At the PBEsol+SOC level, trigonal Mg2EuAs2 (P-3m1) shows a density of states N(E) averaged over approximately EF ± 0.2 eV of 1.018 states/eV per atom, a largest atomic spin magnetic moment of 6.537 μB and a maximum absolute site-resolved orbital moment m_orb of 0.301 μB.
At the HSE06 level, orthorhombic Ta4Au (Fmmm) shows a volume per atom of 17.9 Å³ per atom.
According to HSE06, tetragonal LaRu2GeAs (I4mm) has a calculated band-gap energy of 0.00 eV.
At the MS-B86bl level, PtGe2 (Pnnm) shows a calculated band-gap energy of 0.00 eV. Measurements on it find a band gap of 0 eV (metallic, no gap).
At the B3PW91 level, tetragonal RbLiWO4 (I-4) shows a calculated band-gap energy of 6.85 eV.
According to r2SCAN+D4, orthorhombic In2Al2PSb3 (Pmm2) has a hole conductivity effective mass (directional harmonic mean) of 0.315 mₑ.
According to r2SCAN, tetragonal Cd3Pd (I4/mmm) has an in-plane ρ0 × λ (⊥ c) of 9.323 10⁻¹⁶ Ω m² and an out-of-plane (c-axis) ρλ product of 13.21 10⁻¹⁶ Ω m².
At the PBEsol level, tetragonal Ta2VC3 (P4/nmm) shows a lowest q = 0 optical phonon frequency ν_opt (minus sign if imaginary) of 83.16 cm^-1.
At the PET-OMat-S (machine-learned potential) level, tetragonal La2SbSe (P4/mmm) shows a Hill-averaged shear modulus GH of 30.16 GPa, a Young's modulus (Voigt–Reuss–Hill average) of 77.43 GPa, a C11 of 97.84 GPa, a C12 of 63.20 GPa, a C13 of 15.95 GPa and a C33 of 151.7 GPa.
According to MACE-MPA-0 (machine-learned potential), TiRuIrPt (Pmmm) (remark: without LO-TO splitting) has a highest-frequency Γ mode without LO–TO splitting of 201 cm^-1.
At the LC-ωPBE level, zincblende AlP (F-43m) (uniaxial strain ∥ [111]: +2.4%) shows a calculated direct band gap of 8.740 eV. Experimentally, unstrained AlP (F-43m) has a smallest direct gap of 3.62 eV (experimental value from Madelung's handbook).
At the HSE06 level, triclinic In2AlGaS6 (P1) shows a conduction-band effective mass of 0.26 mₑ.
At the SCAN level, tetragonal YHfNb2Ge2 (P4mm) shows a density of states N(E) averaged over approximately EF ± 0.2 eV of 0.678 states/eV per atom.
At the GFN1-xTB (tight binding) level, orthorhombic B2PAs (Pmc21) (biaxially strained by +2.4% in the (001) plane, cell otherwise fixed) (remark: without LO-TO splitting) shows a highest-frequency Γ mode without LO–TO splitting of 720 cm^-1.
At the r2SCAN level, orthorhombic LaAgOS (Cmme) shows a calculated direct band gap of 2.312 eV.
At the HSE06 level, rhombohedral In3Ga2P2Sb3 (R3m) shows a volume per atom of 28.9 Å³ per atom.
According to HSE06, Cu4Ni2Sn3Sb3 (R32) (+3% biaxial strain in the (11-20) plane) has a density of states N(E) averaged over approximately EF ± 0.4 eV of 0.335 states/eV per atom and an average of the two in-plane principal stresses (tension taken as positive) of 3.332 GPa.
According to r2SCAN, In2GaAlSb4 (Amm2) has a unit-cell edge length a of 4.489 Å, a cell length b of 8.973 Å, a cell parameter along the c axis of 12.73 Å, a D_calc of 5.268 g/cm3 and a nearest-neighbor distance averaged over all atoms of 2.718 Å.
At the vdW-DF-C09 level, tetragonal RhCdAuZn3 (I4/mmm) shows a density of states N(E) averaged over approximately EF ± 0.4 eV of 0.289 states/eV per atom.
According to OFR2, Zr2TaNbO8F2 (P2) (+2.25% biaxial strain in the (001) plane) has a strain energy Es of 12.43 meV per atom and an average of the two in-plane principal stresses (tension taken as positive) of 6.588 GPa.
According to r2SCAN, monoclinic Sn3Si5GeC3 (Cm) (biaxial ε∥ = +1.5%, (001) plane) has a strain energy Es of 6.244 meV per atom and an average of the two in-plane principal stresses (tension taken as positive) of 3.549 GPa.
According to PBEsol, SnSi3 (Cmcm) (-2.25% biaxial strain in the (100) plane) has a density of states N(E) averaged over approximately EF ± 0.2 eV of 0.215 states/eV per atom and an average of the two in-plane principal stresses (tension taken as positive) of -2.411 GPa.
At the r2SCAN level, monoclinic TaSi4GeC4 (Cm) shows a volume per atom of 12.6 Å³ per atom.
According to PBEsol, CrVO4-type AlPO4 has a lowest q = 0 optical phonon frequency ν_opt (minus sign if imaginary) of 220.3 cm^-1, an average lattice thermal conductivity at 300 K of 18.27 W/(m K) and a directionally averaged lattice thermal conductivity at 300 K without isotope scattering of 18.29 W/(m K).
According to vdW-DF-cx, monoclinic Zr3Ir6Fe2Co (C2/m) has a magnetic moment per atom of 0.33 Bohr magnetons per atom.
According to PBEsol, Fe2P-type Pd2Si has a unit-cell edge length a of 6.467 Å, a cell parameter along the c axis of 3.446 Å, a D_calc of 9.616 g/cm3 and a nearest-neighbor distance averaged over all atoms of 2.456 Å. As measured, it has a = 6.49, c = 3.45 Å (C22 type) and a density of 9.6 g/cm³.
At the HSE06 level, orthorhombic VWMo2Si8 (Pmmm) shows a volume per atom of 13.1 Å³ per atom.
At the LDA level, Na2Tl2Se5S (Cm) shows a conduction-band effective mass of 0.26 mₑ.
At the r2SCANh level, GaAs (uniaxial strain ∥ [001]: +4.5%) shows a calculated band-gap energy of 1.13 eV. Experiment gives unstrained GaAs (sphalerite, F-43m) a band gap of 1.43 eV (at Γ).
At the PBEsol level, trigonal NiPd3In2 (P-3m1) shows a density of states N(E) averaged over approximately EF ± 0.2 eV of 0.432 states/eV per atom, a C11 of 225.1 GPa, a C12 of 147.4 GPa, a C13 of 90.43 GPa, a C33 of 280.5 GPa and a C44 of 24.16 GPa.
According to MS0, tetragonal Ir2AuZn3 (P4/mmm) has a calculated band-gap energy of 0.00 eV.
At the r2SCAN+rVV10 level, monoclinic HfZrTi2Ni4Ge4 (Pm) shows a volume per atom of 15.6 Å³ per atom.